Computed values

formula, space group, system, functional, remark, calculated band gap [eV], experiment
kalininite (zinc thiochromite), -, -2.4% biaxial strain in the (001) plane, GGA-PBE, -, 0.0, -
Sb, Im-3m, -, rev-vdW-DF2, -, 0.0, Sb (amorphous): band gap 0.1 eV
SnZr3Ba4O12, P4/mmm, +1% biaxial strain in the (001) plane, PBE0@PBE, -, 5.1, -
CaNa2OF2, P4/mmm, -1% biaxial strain in the (001) plane, GGA-PBE, -, 2.2, -
gallium monosulfide, P-6m2, +1.5% biaxial strain in the (0001) plane, GW (G₀W₀@PBE), -, 2.2, unstrained GaS (P63/mmc): band gap 2.53 eV
MgSO4, Cmcm, +2.4% uniaxial strain along [010], PBE0@PBE, -, 8.4, -
PtSe2, -, "sheet, on the lattice of ZrSe2", HSEsol, -, 2.0, -
In3PSb2, I-4m2, +0.5% biaxial strain in the (001) plane, GGA-PBEsol, -, 0.0, -
Hf3Si3As8, Imm2, -, TPSS, -, 0.0, -
AlBiSc2O6, R3, -, HSE, -, 4.0, -
HfO2, P42/nmc, +1.5% shear strain between [100] and [001], HSE06@PBE, -, 6.5, "unstrained HfO2 (monoclinic, P21/c): band gap 6.0 eV (approximate)"
sodium bismuth disulfide, R-3m, -, PBE+D3, -, 1.5, "NaBiS2 (alloy, Fm-3m): band gap 1.4 eV (nanostructure, optical absorption)"
ordered Ge0.25Si0.75, Pm, -3% biaxial strain in the (001) plane, GGA-PBEsol, -, 0.0, -
ordered MnS0.5Te0.5, P3m1, -, GGA-PBEsol, not the ground state, 0.0, -
MoWNbS6, Cm, +3% biaxial strain in the (010) plane, r²SCAN+D3(BJ), -, 0.0, -
Zr2BaPbO6, P4/mmm, -1% uniaxial strain along [100], GGA-PBEsol, -, 3.3, -
zinc silicon nitride, R-3m, +1.8% shear strain between [0001] and [11-20], LDA, -, 2.3, -
TaWC2, R-3m, +1.2% uniaxial strain along [0001], GGA-PBE, -, 0.0, -
AlAuSeTe, P3m1, at 2 GPa, HSEsol, -, 0.0, -
defect chalcopyrite mercury gallium sulfide, -, +2% uniaxial strain along [001], GGA-PBEsol, -, 1.6, unstrained HgGa2S4 (I-4): band gap 2.84 eV
vanadium(IV) sulfide, -, "free-standing 2D crystal, on the lattice of NbS2", GGA-PBE, doubtful: the gap is so narrow that the bands may be crossed or inverted, 0.0, -
Ge2As2Te5, P-3m1, -0.75% uniaxial strain along [11-20], HSE06@PBE, -, 0.5, -
Zr2SnBaO6, P4/mmm, -, GGA-PBE, -, 3.1, -
GaSc3O6, R3, -0.5% biaxial strain in the (0001) plane, GW (G₀W₀@PBE), -, 6.5, -